## Ag₂AlGaS₄ (I-4, #82), +0.8% biaxial strain in the (001) plane
PET-OMAD-S (machine-learned potential) results
remark: without LO-TO splitting
top zone-centre optical mode: 420 cm⁻¹

## FeO₃Sc (P4mm, #99)
MACE-MPA-0 (machine-learned potential) results
remark: not the ground state; without LO-TO splitting
top zone-centre optical mode: 627 cm⁻¹

## tin disulfide (SnS₂), 2D slab, +1.5% biaxial strain in its plane
PBE+D3(BJ) results
remark: without LO-TO splitting
top zone-centre optical mode: 349 cm⁻¹

## potassium tungstate (K₂WO₄) (C2/m, #12), +1.6% biaxial strain in the (001) plane
r2SCAN meta-GGA results
remark: without LO-TO splitting
top zone-centre optical mode: 938 cm⁻¹
observed: unstrained K2WO4 (C2/m): highest zone-centre phonon 927 cm⁻¹ (powder, Raman spectroscopy)

## AsIn₃Sb₂ (Imm2, #44), +1.5% biaxial strain in the (001) plane
PET-OMAD-S (machine-learned potential) results
remark: without LO-TO splitting
top zone-centre optical mode: 204 cm⁻¹

## CaPb₃ (Pm-3m, #221)
r2SCAN meta-GGA results
remark: without LO-TO splitting
top zone-centre optical mode: 150 cm⁻¹

## Cs₂I₆MnNi (P-3m1, #164)
PET-OMat-S (machine-learned potential) results
remark: without LO-TO splitting
top zone-centre optical mode: 155 cm⁻¹

## AuBi4 (Ccce)
PET-MAD-S 1.6 (machine-learned potential) results
remark: without LO-TO splitting
top zone-centre optical mode: 100 cm⁻¹

## AlB₂InN₄ (P3m1, #156)
DFT (PBEsol) results
remark: without LO-TO splitting
top zone-centre optical mode: 1212 cm⁻¹

## Al₂MoTi (Pmmm, #47)
MACE-MPA-0 (machine-learned potential) results
remark: without LO-TO splitting
top zone-centre optical mode: 344 cm⁻¹

## NbMo (Pm-3m)
DFT-LDA results
remark: without LO-TO splitting
top zone-centre optical mode: 261 cm⁻¹

## ScAlO3 (R32)
SevenNet-l3i5+D3(BJ) (machine-learned potential) results
remark: without LO-TO splitting
top zone-centre optical mode: 685 cm⁻¹

## ClTa₂ (C2/m, #12)
PET-MAD-S 1.6 (machine-learned potential) results
remark: without LO-TO splitting
top zone-centre optical mode: 244 cm⁻¹

## Al₃Mn₂Y (P6/mmm, #191)
PET-OMat-S (machine-learned potential) results
remark: without LO-TO splitting
top zone-centre optical mode: 364 cm⁻¹

## ZrSnSe3Te, sheet, +1.5% biaxial strain in its plane
DFT (PBEsol) results
remark: without LO-TO splitting
top zone-centre optical mode: 242 cm⁻¹

## In3Sb3P4As2 (Cm)
PET-OMAD-S (machine-learned potential) results
remark: without LO-TO splitting
top zone-centre optical mode: 311 cm⁻¹

## AsGaInP (R3m, #160)
DFT (PBE) results
remark: without LO-TO splitting
top zone-centre optical mode: 304 cm⁻¹

## Al5P2As3 (I-4m2), +1% uniaxial strain along [100]
DFT (PBEsol) results
remark: without LO-TO splitting
top zone-centre optical mode: 441 cm⁻¹

## Ge5Si (Imm2)
DFT (PBEsol) results
remark: without LO-TO splitting
top zone-centre optical mode: 388 cm⁻¹

## chalcopyrite-type zinc tin antimonide, +0.8% uniaxial strain along [001]
DFT (PBEsol) results
remark: without LO-TO splitting
top zone-centre optical mode: 201 cm⁻¹

## 1T-platinum diselenide
DFT-LDA results
remark: doubtful: it relaxed to a cell whose proportions differ from the given one's by over 8%; without LO-TO splitting
top zone-centre optical mode: 221 cm⁻¹

## w-BN (P63mc), +2.4% biaxial strain in the (0001) plane
r2SCAN meta-GGA results
remark: without LO-TO splitting
top zone-centre optical mode: 1112 cm⁻¹
observed: unstrained BN (hexagonal, AA' stacking, P63/mmc): highest zone-centre phonon 1366 cm⁻¹ (Raman spectroscopy)

## Mo₂W (P-3m1, #164), +3% uniaxial strain along [0001]
DFT (PBEsol) results
remark: without LO-TO splitting
top zone-centre optical mode: 242 cm⁻¹

## α′-Ag₃In
DFT-LDA results
remark: without LO-TO splitting
top zone-centre optical mode: 166 cm⁻¹

## α-tin monoxide, -1.6% biaxial strain in the (100) plane
PBE+D3(BJ) results
remark: without LO-TO splitting
top zone-centre optical mode: 452 cm⁻¹

## GeRu (Pm-3m, #221), on the lattice of RuSi
DFT-LDA results
remark: without LO-TO splitting
top zone-centre optical mode: 219 cm⁻¹

## CoIrRuW (Pmmm, #47)
MACE-MPA-0 (machine-learned potential) results
remark: without LO-TO splitting
top zone-centre optical mode: 203 cm⁻¹

## WC-type molybdenum phosphide, -2.25% biaxial strain in the (0001) plane
DFT-LDA results
remark: without LO-TO splitting
top zone-centre optical mode: 440 cm⁻¹
observed: unstrained MoP (P-6m2): highest zone-centre phonon 409 cm⁻¹ (single crystal, Raman at room temperature)

## Al₂NP (P3m1, #156), +1% biaxial strain in the (0001) plane
RPBE+D3 results
remark: without LO-TO splitting
top zone-centre optical mode: 640 cm⁻¹

## NiTi (P2₁/m, #11), -4.5% biaxial strain in the (010) plane
r2SCAN meta-GGA results
remark: without LO-TO splitting
top zone-centre optical mode: 281 cm⁻¹

## boron phosphide (BP) (Fmm2, #42)
GFN1-xTB (tight binding) results
remark: without LO-TO splitting
top zone-centre optical mode: 917 cm⁻¹
observed: BP (zinc blende, F-43m): highest zone-centre phonon 794 cm⁻¹ (300 K, Raman scattering)

## V4Ni4SnSi3 (P-43m)
PET-OMat-S (machine-learned potential) results
remark: without LO-TO splitting
top zone-centre optical mode: 360 cm⁻¹